Calculated properties

According to DFT-r2SCAN, γ-TeO₂ in P2₁2₁2₁ (-3.6% uniaxial strain along [100]) (remark: without LO-TO splitting) has a highest phonon wavenumber at q = 0 (without LO–TO splitting) of 813 cm-1. Measurements on unstrained TeO2 (P43212) find a highest zone-centre phonon of 786 cm⁻¹ (single crystal, 85 K, Raman scattering). At the DFT-HSE06 level, Zr3AuAl3Si2 in P-62m (remark: without LO-TO splitting) shows a highest phonon wavenumber at q = 0 (without LO–TO splitting) of 352 cm-1. According to DFT-r2SCAN, tetragonal Cu₂YSi₂ in I4/mmm (remark: without LO-TO splitting) has a highest phonon wavenumber at q = 0 (without LO–TO splitting) of 450 cm-1. At the DFT-r2SCAN level, hexagonal GaPtV in P6₃/mmc (remark: not the ground state; doubtful; without LO-TO splitting) shows a highest phonon wavenumber at q = 0 (without LO–TO splitting) of 242 cm-1.